Li2ZrN2 (P-3m1, no. 164) by r2SCAN -> density 4.37 g/cm³, formation energy ΔE_cp relative to the most competing phases -114 meV atom⁻¹, cohesive energy (E_coh) 5.00 eV per atom
MnRh4Ge2 (R-3m), (01-18) surface by r2SCAN -> surface energy σ 1.72 J m⁻²
KMgP (P4/nmm, no. 129) by r2SCAN+rVV10 -> volume per atom 24.6 Å3/atom
KGeP (P63mc) by r2SCAN -> bulk modulus B 40 GPa
Sb2AsS2(20-1) slab (C2/m, no. 12) by r2SCAN+rVV10 -> ionisation energy 4.51 eV
C15 LaPt2 (Fd-3m), compare: mixture by LDA -> LDA equilibrium volume 18.98 Å3/atom, LDA-calculated formation enthalpy ΔH_f at 0 K -1.090 eV per atom; vs measured: volume 19.43 Å³/atom (diffraction)
KCu2NbS4 (Ama2, no. 40) by r2SCAN+rVV10 -> magnetization M 0.00 μB/atom
NaPd5Si2 (Immm, no. 71) by r2SCAN -> volume per atom 16.5 Å3/atom
AgSbTe (Pnma), (210) surface by r2SCAN+rVV10 -> surface energy σ 0.42 J m⁻²
ZrSnO4 (Cmmm, no. 65) by r2SCAN -> density 6.06 g/cm³, formation energy ΔE_cp relative to the most competing phases 41 meV atom⁻¹, cohesive energy (E_coh) 6.15 eV per atom
AgCoF6 (P-1) by the RPA on the spins' coupling (on r2SCAN+U's orbitals) (remark: too small to rank the orders) -> E_AFM − E_FM (RPA) 1 meV per magnetic atom
Mg2ZnTe3 (Cc, no. 9) by derived from G0W0 from HSE06 -> one-shot GW bandgap correction ΔE_g on top of HSE06 0.70 eV
Ho3O4Cl (Cmcm, no. 63) by r2SCAN+rVV10 -> density 7.52 g/cm³, formation energy ΔE_cp relative to the most competing phases 19 meV atom⁻¹
RhAsSe (Pbca, no. 61) by r2SCAN -> density 7.87 g/cm³, formation energy ΔE_cp relative to the most competing phases 17 meV atom⁻¹, cohesive energy (E_coh) 4.26 eV per atom; vs measured: RhAsSe (pyrite type, Pa-3): density 8.16 g/cm³ (298 K, X-ray density)
Ti4CuO2 (Cmcm) by r2SCAN -> calculated band gap E_g 0.00 eV
monoclinic AlNbO4 by AFQMC on cohesion (against r2SCAN) -> cohesive energy correction ΔE_coh from AFQMC 0.01 eV per atom
LiCo(PO4)(OH) (P-1, no. 2) by r2SCAN -> bulk modulus B 118 GPa
Cd3Zn2TeSe4 (Imm2) by HSE06+D3 -> volume per atom 26.3 Å3/atom
Y5Zr3N8 (R-3m) by r2SCAN -> shear modulus 148 GPa, Young's modulus 358 GPa
Sc3NiC4 (Immm), (001) surface, no spin by r2SCAN -> work function φ 1.93 eV
CsY2CuSe4 (Cmcm) by HSE06 -> calculated minimum direct band gap 1.94 eV
CoGa4Al(110) slab (I4/mcm, no. 140), non-spin-polarized by PBEsol -> surface energy σ 1.03 J m⁻²
BeGeN2 (Pna21, no. 33), start: r²SCAN by GW (G0W0 from r2SCAN) -> calculated band gap E_g 5.49 eV; vs measured: BeGeN2 (Pmc21): band gap 4.9 eV (powder, diffuse reflectance)
Ta3Ga2N (P4132) by r2SCAN -> bulk modulus B 228 GPa